Simulation summary

crystal	space group	system	functional	remark	computed minimum direct band gap [eV]	measured
Sb2SeTe2	-	2D slab, in-plane εxx = εyy = +2.25%	PBEsol	doubtful	0.913	-
YLuSi2O7	C2	-	PBE	-	4.853	-
GeSiO4	Cmmm	-	HSE06@PBE	-	4.626	-
CdSn3O4	-	2D slab, +2% in-plane uniaxial strain perpendicular to the shortest lattice vector, other dimensions fixed	HSE06@PBE	-	2.678	-
Zn2SSe	R3m	-	LDA	-	1.295	-
Sr2ZrSnO6	P4mm	-	rev-vdW-DF2	-	3.062	-
HfAsI	P3m1	(0001) in-plane biaxial strain of +2%, no out-of-plane cell relaxation	LDA	-	1.695	-
InGa3Se3S	P3m1	-	r²SCAN+rVV10	-	1.329	-
YInGa4N6	Cm	+2.4% (010) biaxial strain	PBE	-	1.215	-
Ca3BiPO8	R3m	-	r²SCAN+rVV10	-	2.060	-
TiWO5	Pmn21	+4.5% shear strain between [010] and [001]	PBE	-	1.617	-
GeSi3O8	Cmmm	+0.8% (001) biaxial strain	GLLB-SC	-	6.307	-
Ge3SSeTe	P3m1	-	HSE06@PBE	-	0.926	-
cubic BaTiO3	Pm-3m	-	HSE06	-	3.212	band gap 3.41 eV (thermal gap from high-temperature equilibrium conductivity (above 600 C), conductivity minimum vs PO2)
PbZrO3	Pm-3m	pressure: 20 GPa	HSEsol	-	3.382	-
SnSiO4	Cc	under uniaxial strain of -0.5% in the [100] direction	r2SCAN	-	3.478	-
LiNbS3	R-3	under uniaxial strain of +1.5% in the [1-100] direction	HSE06@PBE	-	2.150	-
Ag2PdO2	Immm	pressure: 8 GPa	HSEsol	-	2.262	-
marcasite-type FeP2	Pnnm	-	r2SCAN	-	0.885	-
GaAl6Sb7	I-4m2	+1% (001) biaxial strain	PBEsol	-	0.766	-
ScCu2GaO4	P-3m1	on the lattice of ScCu2InO4	PBE0	-	3.333	-
RbLiTa2O6	Pmm2	-	HSE06@PBE	-	4.164	-
BiSbSeTe2	-	2D slab, in-plane εxx = εyy = +1.5%	r²SCAN+D3(BJ)	-	1.189	-
c-ZrO2	-	-	PBE	-	3.737	ZrO2 (monoclinic, P21/c): smallest direct gap 5.3 eV (electron energy loss spectroscopy)
KBiHf2O6	I-42m	-	LAK	-	2.908	-
cubic SrTiO3	Pm-3m	-	B3LYP	-	3.910	smallest direct gap 3.75 eV (cubic perovskite, Γ-Γ)
SnSi5	C2/m	-	r²SCAN+rVV10	-	0.675	-
BaPbTi2O6	P4/mmm	on the lattice of SrPbTi2O6	RPBE	-	1.953	-
HfO2	-	2D slab	HSEsol	-	6.717	-
BP	P-6m2	+2% (0001) biaxial strain	LDA (VWN)	-	0.758	BP (F-43m): smallest direct gap 4.25 eV (film, photo- and electroreflectance)
CsAgMgSe2	P-4m2	using the CsKMgSe2 cell parameters	HSE06@PBE	-	1.338	-
K3NaS2O8	P-3m1	-	PBE0@PBE	-	8.312	-